[PBEsol] cubic Na2S, +1% (001) biaxial strain: bulk modulus = 28 GPa; vs measured: unstrained Na2S (antifluorite, Fm-3m): bulk modulus = 49.4 GPa
[r²SCAN] Pt (Fm-3m), at 6 GPa: V/N = 15 Å^3/atom; vs measured: Pt (Fm-3m) at ambient pressure: volume = 15.08 Å³/atom (diffraction)
[PET-MAD-S 1.6 (machine-learned potential)] W3Nb (Pm-3m) (remark: without LO-TO splitting): maximum zone-center phonon frequency (no LO-TO splitting) = 258 cm^-1
[PET-OMat-S (machine-learned potential)] zinc-blende ZnSe (F-43m), -2% uniaxial deformation along [001]: orientation-averaged phonon thermal conductivity at room temperature = 15.84 W/(m·K), κ_L (⊥ c, 300 K) = 15.83 W/(m·K), lattice contribution to the c-axis thermal conductivity at room temperature = 15.85 W/(m·K), isotropic average of the lattice thermal conductivity tensor at room temperature in the absence of isotopic disorder = 16.66 W/(m·K); vs measured: unstrained ZnSe (F-43m): thermal conductivity = 19 W/(m K) (300 K)
[PBE] ZnGeN2 (R-3m): E_f = 0.2 eV atom⁻¹
[LDA] zinc-blende TiC (F-43m) (remark: doubtful): reciprocal of the direction-averaged inverse hole effective mass = 0.877 m0
[BLYP] CaCN2 (R-3m): bulk modulus = 69 GPa
[PBE] cubic GaP, -0.8% (001) biaxial strain: reciprocal of the direction-averaged inverse hole effective mass = 0.200 m0, strain energy = 1.128 meV/atom, average in-plane stress (σ_xx + σ_yy)/2 (tensile > 0) = -1.094 GPa; vs measured: unstrained GaP (cubic, F-43m): hole mass = 0.6 m_e
[PBE+D3(BJ)] ZnO (F-43m), -1.2% uniaxial strain along [110]: V/N = 12 Å^3/atom; vs measured: unstrained ZnO (P63mc): volume = 11.90 Å³/atom (293 K, diffraction)
[LDA] strontium sulfide SrS (Fm-3m), at the lattice parameters of BaS: reciprocal of the direction-averaged inverse hole effective mass = 0.541 m0
[GW (G0W0 from PBEsol)] B1 BaSe: calculated smallest valence-to-conduction band gap at the same k-point = 3.395 eV; vs measured: smallest direct gap = 3.66 eV (NaCl type, single crystal, 2 K, direct gap at X point)
[LAK] K2PtBr4 (P4/mmm): V/N = 34 Å^3/atom